Calculated properties

chalcopyrite silver gallium selenide (+3.38% shear strain between [001] and [110]) was studied in r²SCAN50, where its absorption edge at α = 10 μm⁻¹ equals 4.480 eV, its spectral reflectance at 589 nm equals 16.11 %, its n(589 nm) equals 2.341, its absorption index k at 589 nm equals 0.000, its n(193 nm) equals 2.806 and its absorption index k at 193 nm equals 1.111. Experiment gives unstrained AgGaSe2 (chalcopyrite, I-42d) a refractive index of 2.57. HfTiGe₂O₈ (space group I-4) was studied in PBEsol, where its absorption edge at α = 10 μm⁻¹ equals 2.806 eV, its spectral reflectance at 589 nm equals 19.41 %, its n(589 nm) equals 2.575, its absorption index k at 589 nm equals 0.000, its n(193 nm) equals 2.204 and its absorption index k at 193 nm equals 1.282. Within r2SCAN, Mg₂ZnCdO₄ (space group P-1) is found to have an absorption edge at α = 10 μm⁻¹ of 3.751 eV, a spectral reflectance at 589 nm of 11.64 %, a n(589 nm) of 2.035, an absorption index k at 589 nm of 0.000, a n(193 nm) of 2.047 and an absorption index k at 193 nm of 0.704. Within HSE06, MgCdAgInS₄ (space group Cm) (+5.4% shear strain between [001] and [010]) is found to have an absorption edge at α = 10 μm⁻¹ of 3.830 eV, a spectral reflectance at 589 nm of 17.05 %, a n(589 nm) of 2.398, an absorption index k at 589 nm of 0.132, a n(193 nm) of 2.495 and an absorption index k at 193 nm of 1.341. PbZn₇S₇Se (space group P3m1) was studied in PBEsol, where its absorption edge at α = 10 μm⁻¹ equals 2.250 eV, its spectral reflectance at 589 nm equals 27.66 %, its n(589 nm) equals 3.191, its absorption index k at 589 nm equals 0.284, its n(193 nm) equals 2.140 and its absorption index k at 193 nm equals 2.143. Within r2SCAN, Cs₂TlCl₅ (space group I4mm) is found to have an absorption edge at α = 10 μm⁻¹ of 3.251 eV, a spectral reflectance at 589 nm of 8.631 %, a n(589 nm) of 1.832, an absorption index k at 589 nm of 0.000, a n(193 nm) of 1.783 and an absorption index k at 193 nm of 0.043. Within PBEsol, ScTlSe₂O₈ (space group P-3m1) is found to have an absorption edge at α = 10 μm⁻¹ of 4.210 eV, a spectral reflectance at 589 nm of 10.73 %, a n(589 nm) of 1.974, an absorption index k at 589 nm of 0.000, a n(193 nm) of 2.406 and an absorption index k at 193 nm of 0.954. Within GW (G0W0 from HSE06), monoclinic indium niobate is found to have an absorption edge at α = 10 μm⁻¹ of 5.607 eV, a spectral reflectance at 589 nm of 12.82 %, a n(589 nm) of 2.116, an absorption index k at 589 nm of 0.000, a n(193 nm) of 3.126 and an absorption index k at 193 nm of 1.157. HfSn₄S₄Se₆ (space group P3m1) (+2% biaxial strain in the (0001) plane) was studied in GW (G0W0 from PBE), where its absorption edge at α = 10 μm⁻¹ equals 2.288 eV, its spectral reflectance at 589 nm equals 30.68 %, its n(589 nm) equals 3.459, its absorption index k at 589 nm equals 0.277, its n(193 nm) equals 2.411 and its absorption index k at 193 nm equals 2.338. Within BEEF-vdW, Na2LiAu3C6 (space group R32) is found to have an absorption edge at α = 10 μm⁻¹ of 2.672 eV, a spectral reflectance at 589 nm of 17.06 %, a n(589 nm) of 2.407, an absorption index k at 589 nm of 0.001, a n(193 nm) of 1.382 and an absorption index k at 193 nm of 0.609. Within HSE06, YLuH2O2S2 (space group Pm) (+1.2% biaxial strain in the (001) plane) is found to have an absorption edge at α = 10 μm⁻¹ of 4.731 eV, a spectral reflectance at 589 nm of 13.73 %, a n(589 nm) of 2.178, an absorption index k at 589 nm of 0.000, a n(193 nm) of 2.726 and an absorption index k at 193 nm of 1.442. Within mTASK, Mg2C3 (space group Pnnm) is found to have an absorption edge at α = 10 μm⁻¹ of 3.977 eV, a spectral reflectance at 589 nm of 15.73 %, a n(589 nm) of 2.315, an absorption index k at 589 nm of 0.000, a n(193 nm) of 1.373 and an absorption index k at 193 nm of 1.799. Within GW (G0W0 from r²SCAN), Sc₂In₂N₃F₃ (space group C2) is found to have an absorption edge at α = 10 μm⁻¹ of 3.712 eV, a spectral reflectance at 589 nm of 15.04 %, a n(589 nm) of 2.267, an absorption index k at 589 nm of 0.000, a n(193 nm) of 2.002 and an absorption index k at 193 nm of 1.342. Within r2SCAN, BaVSbO₆ (space group P312) is found to have an absorption edge at α = 10 μm⁻¹ of 2.777 eV, a spectral reflectance at 589 nm of 17.80 %, a n(589 nm) of 2.460, an absorption index k at 589 nm of 0.007, a n(193 nm) of 1.722 and an absorption index k at 193 nm of 1.073. Within HSE06, Be8CoIrAl2 (space group P-4m2) is found to have an absorption edge at α = 10 μm⁻¹ of 1.434 eV, a spectral reflectance at 589 nm of 44.28 %, a n(589 nm) of 4.621, an absorption index k at 589 nm of 1.255, a n(193 nm) of 2.326 and an absorption index k at 193 nm of 2.546. Within PBEsol, BaLi₄Sb₂ (space group R-3m) (+4.5% shear strain between [0001] and [11-20]) is found to have an absorption edge at α = 10 μm⁻¹ of 1.486 eV, a spectral reflectance at 589 nm of 38.46 %, a n(589 nm) of 3.704, an absorption index k at 589 nm of 1.396, a n(193 nm) of 0.823 and an absorption index k at 193 nm of 1.793. Within r²SCANh, MgSb₄O₈ (space group P-1) is found to have an absorption edge at α = 10 μm⁻¹ of 3.276 eV, a spectral reflectance at 589 nm of 17.09 %, a n(589 nm) of 2.410, an absorption index k at 589 nm of 0.000, a n(193 nm) of 2.237 and an absorption index k at 193 nm of 1.444. Within PBEsol, Mg2HgCdTe4 (space group P3m1) (on the lattice of Mg2HgZnTe4) is found to have an absorption edge at α = 10 μm⁻¹ of 2.332 eV, a spectral reflectance at 589 nm of 28.19 %, a n(589 nm) of 3.233, an absorption index k at 589 nm of 0.301, a n(193 nm) of 1.351 and an absorption index k at 193 nm of 2.268. cinnabar-type HgSe (space group P3221) (+1.2% shear strain between [11-20] and [1-100]) was studied in r²SCAN+D3(BJ), where its absorption edge at α = 10 μm⁻¹ equals 2.265 eV, its spectral reflectance at 589 nm equals 36.75 %, its n(589 nm) equals 4.069, its absorption index k at 589 nm equals 0.190, its n(193 nm) equals 1.084 and its absorption index k at 193 nm equals 1.739. In the lab, unstrained HgSe (F-43m) shows a refractive index of 3.46 (at 589 nm). BaNiCl₆ (space group R-3m) (at 1 GPa) was studied in M06-SX, where its absorption edge at α = 10 μm⁻¹ equals 2.075 eV, its spectral reflectance at 589 nm equals 33.30 %, its n(589 nm) equals 3.626, its absorption index k at 589 nm equals 0.586, its n(193 nm) equals 1.237 and its absorption index k at 193 nm equals 0.358. Li₂CuSbS₄ (space group Pc) (+2% biaxial strain in the (001) plane, other dimensions held) was studied in PBEsol, where its absorption edge at α = 10 μm⁻¹ equals 1.423 eV, its spectral reflectance at 589 nm equals 17.23 %, its n(589 nm) equals 2.261, its absorption index k at 589 nm equals 0.541, its n(193 nm) equals 1.799 and its absorption index k at 193 nm equals 1.707. wolframite-type MgMoO4 (space group P2/c) was studied in rMGGAC, where its absorption edge at α = 10 μm⁻¹ equals 3.390 eV, its spectral reflectance at 589 nm equals 17.93 %, its n(589 nm) equals 2.469, its absorption index k at 589 nm equals 0.000, its n(193 nm) equals 1.558 and its absorption index k at 193 nm equals 0.847. Experimentally, MgMoO4 (C2/m) has a refractive index of 1.82 (powder, at 589 nm, least principal value, grain immersion in white light). HfSn2PtS8 (space group P3m1) was studied in r²SCAN+rVV10, where its absorption edge at α = 10 μm⁻¹ equals 2.014 eV, its spectral reflectance at 589 nm equals 34.34 %, its n(589 nm) equals 3.715, its absorption index k at 589 nm equals 0.631, its n(193 nm) equals 2.426 and its absorption index k at 193 nm equals 1.697. Within r²SCANh, Ag3TiF7 (space group R3m) is found to have an absorption edge at α = 10 μm⁻¹ of 3.657 eV, a spectral reflectance at 589 nm of 9.000 %, a n(589 nm) of 1.857, an absorption index k at 589 nm of 0.000, a n(193 nm) of 1.755 and an absorption index k at 193 nm of 0.391.